Calculated properties

Task: estimate the HSE06@PBE result for a freestanding sheet of gallium(II) selenide.
Answer: electron affinity 3.24 eV

Q: What does DFT-LDA give for a freestanding sheet of ordered WTe₁.₅S₀.₅ (Cm) (number of layers: 1) (remark: doubtful: it includes the strain energy of another functional's geometry)?
A: The energy of formation is -0.27 eV per atom.

Q: What does GGA-PBEsol give for GaAl₃InSb₅ (Cm)?
A: The energy of formation is -0.10 eV per atom.

Q: What does GGA-PBEsol give for scandium incorporated on the titanium sublattice (site 2 of 2) in ordered TiSi₀.₇₅Ge₀.₂₅ (Fmmm) (on 1 of 16 sublattice sites)?
A: The density of states within about 0.4 eV of the Fermi level is 0.618 states/eV per atom.

Task: estimate the r²SCAN result for a (010)-oriented surface of BGaAlP₃ (Imm2) (3.6 Å thick layer).
Answer: electron affinity 3.86 eV

Q: What does DFT-LDA give for Hf2SSe2Te (Pm)?
A: The density of states within about 0.4 eV of the Fermi level is 0.132 states/eV per atom.

Q: What does HSE give for a (100)-oriented surface of ordered Ga₀.₅Al₀.₅As (Pmn2₁) (8.1 Å thick layer)?
A: The calculated smallest direct gap is 2.425 eV.

Task: estimate the r²SCAN+SOC result for MgGeSi₂N₄ (I-4).
Answer: energy of formation -0.72 eV per atom

Task: estimate the rVV10 result for a freestanding sheet of Zn₂PBr (R3m) (number of layers: 1) (remark: doubtful: it includes the strain energy of another functional's geometry).
Answer: energy of formation -0.43 eV per atom

Q: What does GGA-PBEsol give for YScTa₂O₈ (P2)?
A: The transverse speed of sound in a polycrystal is 2.641 km/s and the elastic Debye temperature is 384.5 K.

Task: estimate the GGA-PBE result for Zn₃STe₂ (Cm).
Answer: hole mass (harmonic mean over directions) 0.207 m_e

Q: What does r²SCAN+rVV10 give for a (001)-oriented surface of MnFe₂Co₂ (Immm) (18.4 Å thick layer)?
A: The density of states within about 0.2 eV of the Fermi level is 0.735 states/eV per atom, the spin polarisation near the Fermi level is -49.73 % and the largest spin moment on one atom is 3.181 μB.

Q: What does GGA-PBE give for Y₃BiCl₁₂ (Im-3m) (remark: doubtful: it includes the strain energy of another functional's geometry)?
A: The energy of mixing from BiCl3 and YCl3 in the Pm-3m structure is 9.896 meV/atom.

Q: What does GGA-PBEsol give for a (11-20)-oriented surface of YAl₃N₄ (P3m1) (6.5 Å thick layer)?
A: The electron affinity is 2.24 eV.

Q: What does GGA-PBEsol give for the (10-10) surface of TaN (P63/mmc) (5.1 Å film)?
A: The mean distance to the nearest neighbour is 2.107 Å, the distance between the film's outermost nuclei is 3.640 Å and the shortest distance between two atoms is 2.094 Å.

Q: What does GGA-PBEsol give for a neutral titanium-on-tantalum antisite (site 1 of 2) in Ti₂NbTa₂C₅ (Cm) (supercell size: 30 atoms)?
A: The density of states within about 0.4 eV of the Fermi level is 0.307 states/eV per atom.

Task: estimate the PET-MAD-S 1.6 (machine-learned potential) result for ZrTaB2 (R-3m).
Answer: shear modulus (Hill average) 119.2 GPa, Young's modulus (Hill average) 291.7 GPa, elastic constant C11 321.2 GPa, elastic constant C12 84.61 GPa, elastic constant C13 114.5 GPa and elastic constant C33 312.3 GPa

Q: What does r²SCAN give for NiCr2Te4 (C2/m)?
A: The net moment is 1.02 μB per atom.

Q: What does r²SCAN+rVV10 give for a sheet of PbI2?
A: The electron affinity is 3.67 eV.

Task: estimate the r²SCAN result for LaY₂BiSe₄ (P4/mmm).
Answer: density of states within about 0.4 eV of the Fermi level 0.472 states/eV per atom

Q: What does WC give for a (10-10)-oriented surface of stumpflite (PtSb) (3.7 Å thick layer)?
A: The density of states within about 0.2 eV of the Fermi level is 0.910 states/eV per atom.

Task: estimate the GGA-PBEsol result for GaVC₂ (P6₃mc) (remark: doubtful).
Answer: hole mass (harmonic mean over directions) 0.727 m_e

Q: What does HSE give for bismuth incorporated on the selenium sublattice in Mg₂HgS₂Se (P3m1) (on 1 of 4 sublattice sites)?
A: The calculated gap between filled and empty levels is 0.000 eV.

Task: estimate the r²SCAN+rVV10 result for a freestanding sheet of Bi₄Sb₂Te₉ (C2/m) (number of layers: 1) (remark: doubtful: it includes the strain energy of another functional's geometry).
Answer: energy of formation -0.16 eV per atom

Q: What does GGA-PBE give for the (010) surface of MnCoP (Pnma) (5.2 Å film)?
A: The surface energy is 2.10 J/m².

Measurements on ZrN (Fm-3m) find a formation enthalpy of -365.3 kJ/mol (298.15 K).
Q: What does r²SCAN give for rock-salt zirconium mononitride (Fm-3m)?
A: The energy of formation is -1.94 eV per atom.

Task: estimate the PBE+D3(BJ) result for a freestanding sheet of VSn₄S₁₀ (C2/m) (number of layers: 1).
Answer: net moment 0.07 μB per atom

Task: estimate the MACE-MPA-0 (machine-learned potential) result for Mg2CdZnS4 (Pm).
Answer: volume 23.1 Å³ per atom

Task: estimate the GGA-PBEsol result for ordered PtGe₀.₅Si₀.₅ (Pmc2₁).
Answer: lattice constant a 3.663 Å, lattice constant b 6.008 Å, lattice constant c 5.663 Å, density 13.08 g/cm³, mean distance to the nearest neighbour 2.442 Å and shortest distance between two atoms 2.404 Å

Q: What does GGA-PBEsol give for a neutral Sb-on-Mg antisite in MgSb2O6 (P42/mnm) (36-atom cell, from the pure elements) (remark: doubtful)?
A: The defect formation energy is 6.31 eV.

Task: estimate the GGA-PBE result for the (001) surface of TaW2 (Fmmm) (6.7 Å film).
Answer: density of states within about 0.2 eV of the Fermi level 0.957 states/eV per atom

Measurements on bulk SiO2 (P42/mnm) find an optical gap of 8.75 eV (single crystal, 290 K, optical absorption threshold).
Task: estimate the HSE06@PBE result for a (010)-oriented surface of silicon dioxide (Pna2₁) (14.1 Å thick layer).
Answer: calculated smallest direct gap 5.751 eV